When tetragonal BaCdSbF in P4/nmm, No. 129 is calculated with PBEsol, the calculated smallest direct gap is 0.270 eV.

We ran revPBE on zinc-blende CdTe in F-43m and found that its calculated smallest direct gap is 0.974 eV. When it is measured, the band gap is 1.51 eV (single crystal, 300 K, optical absorption).

We ran optB88-vdW on tetragonal Ba$_2$Te$_3$(110) surface in I4$_1$md, No. 109 (thickness t = 9.4 Å) and found that its calculated smallest direct gap is 1.001 eV.

We ran HSE06@PBE on monoclinic NaInSeTe(100) surface in C2/m, No. 12 (thickness t = 4.0 Å) and found that its calculated smallest direct gap is 3.115 eV.

When tetragonal MgZnO$_2$ in P4/mmm, No. 123 is calculated with HSE06, the calculated smallest direct gap is 4.682 eV. Experiment gives MgZnO2 (alloy, P63mc) a band gap of 4.5 eV (film).

We ran PBE on scheelite-type PbWO$_4$(001) surface (thickness t = 9.0 Å) and found that its calculated smallest direct gap is 3.293 eV. In experiments on bulk PbWO4 (I41/a), the optical gap is 3.8 eV (Urbach fit of room-temperature absorption edge).

When the (110) surface of zinc-blende AlAs in F-43m (18.1 Å film) is calculated with HSE06@PBE, the calculated smallest direct gap is 2.204 eV. Experimentally, bulk AlAs (F-43m) has a smallest direct gap of 3.13 eV (Gamma-Gamma).

When wurtzite CdSe(10$\bar{1}$0) surface in P6$_3$mc, No. 186 (thickness t = 7.5 Å) is calculated with PBEsol, the calculated smallest direct gap is 1.319 eV. In the lab, bulk CdSe (P63mc) shows a band gap of 1.7 eV (bulk).

When α-Li$_3$Sb(0001) surface (thickness t = 12.5 Å) is calculated with PBE, the calculated smallest direct gap is 1.510 eV. Experiment gives Li3Sb (Fm-3m) a smallest direct gap of 3.1 eV (film, optical).

We ran WC on monoclinic In$_2$GaAl$_2$P$_5$(010) surface in Cm, No. 8 (thickness t = 7.9 Å) and found that its calculated smallest direct gap is 1.593 eV.

We ran PBE0@PBE on the (0001) surface of α-quartz SiO2 in P3221 (5.5 Å film) and found that its calculated smallest direct gap is 6.385 eV. When bulk SiO2 (P42/mnm) is measured, the optical gap is 8.75 eV (single crystal, 290 K, optical absorption threshold).

We ran HSEsol on trigonal Si$_2$GeSn(11$\bar{2}$0) surface in P3m1, No. 156 (H-terminated 6.2 Å slab) and found that its calculated smallest direct gap is 3.055 eV.

When orthorhombic CdZnO$_2$(010) surface in Pmc2$_1$, No. 26 (thickness t = 6.1 Å) is calculated with HSE06@PBE, the calculated smallest direct gap is 2.255 eV.

We ran LDA on the (001) surface of MgO in Fm-3m (12.7 Å film) and found that its calculated smallest direct gap is 3.678 eV. Measurements on bulk MgO (rocksalt, Fm-3m) find a band gap of 7.77 eV (300 K).

When hexagonal Ca$_3$SSe$_2$(11$\bar{2}$0) surface in P$\bar{6}$m2, No. 187 (thickness t = 6.1 Å) is calculated with HSE06@PBE, the calculated smallest direct gap is 2.884 eV.

When wurtzite ZnS(10$\bar{1}$0) surface (thickness t = 6.7 Å) is calculated with PBE0@PBE, the calculated smallest direct gap is 4.207 eV. Experimentally, bulk ZnS (2H, P63mc) has a band gap of 3.91 eV (2 K, gap at Gamma).

We ran r²SCAN on the (100) surface of BTaO4 in I41/amd (9.3 Å film) and found that its calculated smallest direct gap is 3.566 eV.

We ran HSE06@PBE on trigonal Ga$_2$AlP$_3$(11$\bar{2}$0) surface in P3m1, No. 156 (thickness t = 7.7 Å) and found that its calculated smallest direct gap is 2.278 eV.

We ran HSE06@PBE on TlSe-type TlInSe$_2$(101) surface (thickness t = 5.2 Å) and found that its calculated smallest direct gap is 2.239 eV. Experimentally, bulk TlInSe2 (TlSe type, I4/mcm) has a smallest direct gap of 1.36 eV (single crystal, forbidden direct transition fit, optical absorption).

We ran HSE06@PBE on the (001) surface of thenardite (Na$_2$SO$_4$) (thickness t = 9.3 Å) and found that its calculated smallest direct gap is 6.570 eV.

We ran HSE06@PBE on the (11-20) surface of BaMgC2O6 in R-3m (10.1 Å film) and found that its calculated smallest direct gap is 5.987 eV.

We ran PBEsol on orthorhombic CsRbO$_2$(100) surface in Imm2, No. 44 (thickness t = 4.2 Å) and found that its calculated smallest direct gap is 1.064 eV.

When a two-dimensional (2D) nanosheet of monoclinic Mo$_2$S$_3$Se in Pm, No. 6 (1L) is calculated with LDA, the calculated smallest direct gap is 1.706 eV.

We ran HSE06@PBE on orthorhombic LuAgSe$_2$(001) surface in P2$_1$2$_1$2$_1$, No. 19 (thickness t = 6.7 Å) and found that its calculated smallest direct gap is 3.584 eV.

We ran HSE06@PBE on monoclinic Al$_5$GaSb$_6$(010) surface in Cm, No. 8 (thickness t = 19.8 Å) and found that its calculated smallest direct gap is 1.582 eV.

When a two-dimensional (2D) nanosheet of rhombohedral Ga$_2$SeS in R3m, No. 160 (1L) is calculated with r²SCAN+D3(BJ), the calculated smallest direct gap is 2.808 eV.

We ran HSE06@PBE on rhombohedral CdZnTe$_2$(11$\bar{2}$0) surface in R3m, No. 160 (thickness t = 8.9 Å) and found that its calculated smallest direct gap is 2.362 eV.

When the (100) surface of ZnO in P42/mnm (5.5 Å film) is calculated with HSE06@PBE, the calculated smallest direct gap is 3.266 eV. Experimentally, bulk ZnO (wurtzite, P63mc) has a band gap of 3.37 eV.

When rock salt GaN(001) surface (thickness t = 12.8 Å) is calculated with WC (remark: doubtful: the gap is so narrow that the bands may be crossed or inverted), the calculated smallest direct gap is 1.446 eV. Measurements on bulk GaN (wurtzite, P63mc) find a band gap of 3.4 eV (at Γ).

We ran HSE06 on a two-dimensional (2D) nanosheet of rhombohedral Sb$_2$STe$_2$ in R3m, No. 160 (N = 2 layers) and found that its calculated smallest direct gap is 0.578 eV.

We ran r²SCAN on monoclinic TaVO$_5$ in P2$_1$/m, No. 11 and found that its calculated smallest direct gap is 2.031 eV.

We ran HSE06 on the (010) surface of GeSiO4 in P21212 (7.0 Å film) and found that its calculated smallest direct gap is 4.471 eV.